Q: What does HSE06 give for intermetallic HfTiWPd (space group No. 99) (remark: doubtful: it includes the strain energy of another functional's geometry)?
A: The heat of formation is -0.4 eV per atom.

Task: estimate the HSE06 result for europium manganese antimonide (EuMn<sub>2</sub>Sb<sub>2</sub>) (space group No. 156).
Answer: heat of formation -0.7 eV per atom

Q: What does optB86b-vdW give for La2ZnPtO6 (space group R-3) (remark: doubtful: it includes the strain energy of another functional's geometry)?
A: The heat of formation is -2.4 eV per atom.

Q: What does r2SCAN+SOC give for intermetallic Y<sub>6</sub>ZnAg (space group No. 139)?
A: The heat of formation is -0.2 eV per atom.

Task: estimate the r2SCAN result for Al2TeS2 (space group Cc).
Answer: heat of formation -1.0 eV per atom

Task: estimate the MACE-MPA-0 (machine-learned potential) result for ZrCu2Sn (space group P63/mmc).
Answer: heat of formation -0.3 eV per atom

Q: What does PET-MAD-S 1.6 (machine-learned potential) give for ordered Cs<sub>0.5</sub>Rb<sub>0.5</sub>NaSe (space group No. 99)?
A: The heat of formation is -1.3 eV per atom.

Q: What does BEEF-vdW give for ordered Ta<sub>0.5</sub>Nb<sub>0.5</sub>C (space group No. 160) (remark: doubtful: it includes the strain energy of another functional's geometry)?
A: The heat of formation is -0.6 eV per atom.

Task: estimate the WC result for Pb<sub>2</sub>Si<sub>5</sub>C (space group No. 35) (remark: doubtful: it includes the strain energy of another functional's geometry).
Answer: heat of formation 0.5 eV per atom

Q: What does PBEsol give for La2PtCuC (space group P4/mmm)?
A: The heat of formation is -0.3 eV per atom.

Q: What does r2SCAN+D3(BJ) give for ordered PtZr<sub>0.5</sub>Ti<sub>0.5</sub>S<sub>2</sub>Se<sub>2</sub> (space group No. 12)?
A: The heat of formation is -0.9 eV per atom.

Q: What does r2SCAN+D3(BJ) give for niobium cadmium iodide (NbCdI<sub>4</sub>) (space group No. 12)?
A: The heat of formation is -0.7 eV per atom.

Task: estimate the MACE-MPA-0 (machine-learned potential) result for AuAg3In2 (space group Amm2).
Answer: heat of formation -0.1 eV per atom

Task: estimate the SCAN result for Sn3HgSeTe3 (space group Amm2).
Answer: heat of formation -0.2 eV per atom

Q: What does MS0 give for In<sub>3</sub>P<sub>2</sub>As (space group No. 44)?
A: The heat of formation is -0.2 eV per atom.

Q: What does r2SCAN give for silver nickel phosphide (AgNiP) (space group No. 216)?
A: The heat of formation is 0.1 eV per atom.

Task: estimate the r2SCAN+D3(BJ) result for ordered Ti<sub>3</sub>Te<sub>1.5</sub>Se<sub>0.5</sub> (space group No. 38).
Answer: heat of formation -0.7 eV per atom

Task: estimate the HSE06 result for MgAl2B6 (space group R-3m) (remark: doubtful: it includes the strain energy of another functional's geometry).
Answer: heat of formation -0.1 eV per atom

Task: estimate the PBEsol result for tin disulfide (space group No. 60).
Answer: heat of formation -0.3 eV per atom
Measurements on SnS2 (berndtite, P-3m1) find a formation enthalpy of -40 kcal/mol.

Task: estimate the r2SCAN result for silver copper aluminum telluride (AgCuAlTe<sub>3</sub>) (space group No. 1).
Answer: heat of formation -0.3 eV per atom

Q: What does PBEsol give for intermetallic Y<sub>2</sub>Co<sub>2</sub>In (space group No. 71)?
A: The heat of formation is -0.3 eV per atom.

Q: What does optPBE-vdW give for ordered K<sub>0.5</sub>Li<sub>0.5</sub>TaO<sub>3</sub> (space group No. 225)?
A: The heat of formation is -2.8 eV per atom.

Q: What does SevenNet-0 (machine-learned potential) give for magnesium hafnium nitride (MgHf<sub>3</sub>N) (space group No. 221)?
A: The heat of formation is -0.8 eV per atom.

Task: estimate the HSE06 result for NiAu2Zn (space group P4mm) (remark: doubtful: it includes the strain energy of another functional's geometry).
Answer: heat of formation -0.1 eV per atom

Task: estimate the PBEsol result for titanium disilicide (space group No. 181).
Answer: heat of formation -0.7 eV per atom
Measurements on TiSi2 (Fddd) find a formation enthalpy of -171 kJ/mol, or -0.591 eV/atom (solute-solvent drop calorimetry).

Task: estimate the HSE06 result for strontium magnesium silicide (SrMgSi) (space group No. 131) (remark: doubtful: it includes the strain energy of another functional's geometry).
Answer: heat of formation -0.1 eV per atom

Task: estimate the r2SCAN+D3(BJ) result for Na2RhO2F (space group P-3m1).
Answer: heat of formation -1.9 eV per atom

Q: What does SevenNet-l3i5 (machine-learned potential) give for lanthanum zinc silicide (La<sub>3</sub>Zn<sub>2</sub>Si) (space group No. 123)?
A: The heat of formation is -0.4 eV per atom.

Q: What does LDA give for lead cadmium tin sulfide (PbCdSn<sub>2</sub>S<sub>4</sub>) (space group No. 12)?
A: The heat of formation is -0.5 eV per atom.

Task: estimate the PBEsol result for BiSbOS<sub>2</sub> (space group No. 46).
Answer: heat of formation -0.6 eV per atom

Q: What does PBEsol give for MgZn2Te3 (space group P-4m2)?
A: The heat of formation is -0.5 eV per atom.

Q: What does PBEsol give for ordered Hg<sub>0.25</sub>Zn<sub>0.75</sub>Se<sub>0.75</sub>Te<sub>0.25</sub> (space group No. 156)?
A: The heat of formation is -0.5 eV per atom.